According to HSE06, Cd₂ZnBe₇Te₁₀ (P4̄m2) has a calculated E_gap of 2.31 eV.
At the HSE06 level, SrSnF₄ (P4/nmm) shows a calculated E_gap of 4.52 eV.
According to HSE06, Ca2Hf5O12 (P-1) has a calculated E_gap of 5.99 eV.
According to TASK, HBO₂ (P1) has a calculated E_gap of 9.33 eV.
At the GGA-PBEsol level, TiAu₃ (I4/mmm) shows a calculated E_gap of 0.00 eV.
According to r²SCAN, NaTiO₂ (Fd3̄m) has a calculated E_gap of 0.20 eV.
According to HSE06+D3, Mg₃VS₄ (Pm3̄m) has a calculated E_gap of 3.06 eV.
According to HSEsol, MgIn₂SnO₆ (R3) has a calculated E_gap of 3.56 eV.
At the HSE06 level, Cs2Cd2InAlTe6 (C2/c) shows a calculated E_gap of 2.24 eV.
At the r²SCAN level, Bi₂Ta₈O₇ (I4/mmm) shows a calculated E_gap of 0.00 eV.
Experiment gives NaVO3 (C2/c) a band gap of 3.1 eV (powder, 295 K, diffuse reflectance). At the DD-r2SCANH level, α-NaVO₃ shows a calculated E_gap of 6.44 eV.
According to r2SCAN+rVV10, ordered Ba₁.₅Sr₁.₅Ag₂Te₇ (P3̄) has a calculated E_gap of 0.67 eV.
According to r2SCANh, ZnAlON (Pna2₁) has a calculated E_gap of 3.47 eV.
At the DD-r2SCANH with spin-orbit coupling level, Cs₄TeI₂ (Cmmm) shows a calculated E_gap of 3.29 eV.
Experiment gives BN (h-BN, P63/mmc) a band gap of 6.1 eV. At the GW (G0W0@r2SCAN) level, BN (Imm2) shows a calculated E_gap of 4.01 eV.
At the HSE06 level, CuAuGa₂Te₄ (I4̄) shows a calculated E_gap of 0.84 eV.